Calculated properties

[DFT (PBEsol)] LaAu2B2C in I4/mmm: C33 = 283.8 GPa, C44 = 59.96 GPa, Voigt-Reuss-Hill Poisson ratio ν_VRH = 0.324, speed of sound (longitudinal, polycrystalline) = 4.769 km/s, v_t (polycrystal) = 2.436 km/s, θ_D from elastic constants = 335.5 K
[HSE06 hybrid DFT] LaMo2Si2C in P4/mmm, +1.6% uniaxial strain along [110]: mean atomic volume = 16.2 Å³ per atom
[HSE06 hybrid DFT] monoclinic Cu2SiS3 in Cc: formation energy per atom = -0.58 eV per atom
[PBEsol+U] Fr2MnI6 in Fm-3m: maximum atom-resolved spin moment = 4.122 μ_B
[DFT (PBEsol)] K2MgGeSe2S2 in C2: v_t (polycrystal) = 2.070 km/s, θ_D from elastic constants = 235.1 K
[DFT (PBEsol)] TiIn intermetallic in Pmma: electronic DOS in a window of about ±0.4 eV centered on the Fermi energy = 1.097 states/eV per atom, ħω_p (directional average) = 3.416 eV, direction-averaged ρλ = 12.98 10⁻¹⁶ Ω m²
[DFT-LDA] SnPbSeTe in P4/nmm: formation energy per atom = -0.37 eV per atom
[DFT (PBEsol)] Rh in Fm-3m: mean atomic volume = 13.5 Å³ per atom [measured: volume = 13.75 Å³/atom (diffraction)]